DFT results

In2B2AsP3 (P3m1) was studied in PET-OMAD-S (machine-learned potential), where its atomic volume equals 17.3 A^3/atom.

tetragonal SrSnSe2 (P4/mmm) was studied in PBE0 (remark: doubtful: it includes the strain energy of another functional's geometry), where its excess enthalpy over a mechanical mixture of Fm-3m SnSe and Fm-3m SrSe equals 92.59 meV/atom.

orthorhombic Fe3CoNi2 (Pmmm) was studied in AM05, where its DOS near EF (about ±0.2 eV) equals 0.935 states/eV per atom, its spin polarization near the Fermi level equals -41.38 % and its maximum spin magnetic moment on a single atom equals 2.539 μ_B.

Within r²SCAN+D3(BJ)-ATM, orthorhombic ZnV2O6 (Amm2) is found to have a computed minimum vertical band gap of 1.957 eV. Experimentally, ZnV2O6 (C2/m) has a smallest direct gap of 2.6 eV (powder, diffuse reflectance).